Experimentally, CuGaSe2 (I-42d) has a band gap of 1.67 eV (chalcopyrite). Calculations on chalcopyrite CuGaSe2 (on the r2SCAN structure) with G0W0@r²SCAN yield a computed smallest direct gap of 1.34 eV.
Calculations on orthorhombic Cu3 S2 Se2 Ta1 (Cmm2) with GW (G0W0@r²SCAN) yield a computed smallest direct gap of 3.26 eV, a computed band gap with SOC of 2.78 eV and a computed direct gap Eg,dir with spin-orbit coupling included of 3.24 eV.
Calculations on monoclinic Na3 Pu2 Sb1 Se6 (C2/m) with HSE06 yield a computed smallest direct gap of 2.43 eV.
With GW (G0W0@HSE06), we obtain for AgVTeO6 (P-31c) a computed smallest direct gap of 1.72 eV, a computed band gap with SOC of 1.43 eV and a computed direct gap Eg,dir with spin-orbit coupling included of 1.69 eV.
With GW (G0W0@HSE06), we obtain for stannite Cu2CdGeTe4 a computed smallest direct gap of 0.92 eV.
With GW (G0W0@r²SCAN), we obtain for rhombohedral Ce1 Li8 O6 (R-3) a computed smallest direct gap of 5.34 eV, a computed band gap with SOC of 5.27 eV and a computed direct gap Eg,dir with spin-orbit coupling included of 5.27 eV.
In the lab, CsAuBr3 (I4/mmm) shows an optical gap of 1.6 eV (distorted perovskite, optical reflectivity). With G0W0@HSE06, we obtain for tetragonal CsAuBr3 perovskite (on the r2SCAN+rVV10 structure) a computed smallest direct gap of 1.14 eV.
With HSE06, we obtain for orthorhombic Co1 Cr1 Fr2 S4 (Fddd) a computed smallest direct gap of 1.76 eV and a computed band gap with SOC of 1.24 eV.
With HSE06, we obtain for SrFePtO6 (P312) a computed smallest direct gap of 0.84 eV.
With GW (G0W0@r²SCAN), we obtain for tetragonal Ni1 Ru1 Sb2 Ti2 (I-42d) a computed smallest direct gap of 0.83 eV, a computed band gap with SOC of 0.60 eV and a computed direct gap Eg,dir with spin-orbit coupling included of 0.82 eV.
With HSE06, we obtain for triclinic F12 Hg3 K1 Rb2 (P-1) a computed smallest direct gap of 1.81 eV and a computed band gap with SOC of 1.44 eV.
With GW (G0W0@r²SCAN), we obtain for half-Heusler LuNiSb (F-43m) a computed smallest direct gap of 1.41 eV, a computed band gap with SOC of 0.46 eV and a computed direct gap Eg,dir with spin-orbit coupling included of 1.34 eV.
Calculations on monoclinic Ba1 Ni1 S3 Ta1 (P21/m) with HSE06 yield a computed smallest direct gap of 0.73 eV, a computed band gap with SOC of 0.68 eV and a computed direct gap Eg,dir with spin-orbit coupling included of 0.71 eV.
In the lab, Rh2S3 (Pbcn) shows a band gap of 0.8 eV (300 K, thermal activation). Calculations on bowieite (Rh2S3) (on the r2SCAN structure) with G0W0@r²SCAN yield a computed smallest direct gap of 0.76 eV.
Measurements on CuGaTe2 (I-42d) find a band gap of 1.24 eV (chalcopyrite, direct) and a band gap of 1.23 eV (chalcopyrite). With GW (G0W0@r²SCAN), we obtain for chalcopyrite CuGaTe2 (I-42d) a computed smallest direct gap of 1.41 eV, a computed band gap with SOC of 1.23 eV and a computed direct gap Eg,dir with spin-orbit coupling included of 1.23 eV.
Calculations on monoclinic Cd1 Cu2 Se1 Sn1 Te3 (Cm) with GW (G0W0@HSE06) yield a computed smallest direct gap of 0.84 eV.
Calculations on monoclinic C4 Cl2 F6 N4 P1 S4 (C2/c) with HSE06 yield a computed smallest direct gap of 0.96 eV.
Calculations on RbBa2CeBr8 (P2/m) with HSE06 yield a computed smallest direct gap of 4.84 eV.
Experiment gives Ag1 In1 Te2 (I-42d) a smallest direct gap of 1.12 eV (300 K, absorption). With evGW0, we obtain for tetragonal Ag1 In1 Te2 (I-42d) (on the r2SCAN+rVV10 structure) a computed smallest direct gap of 1.20 eV.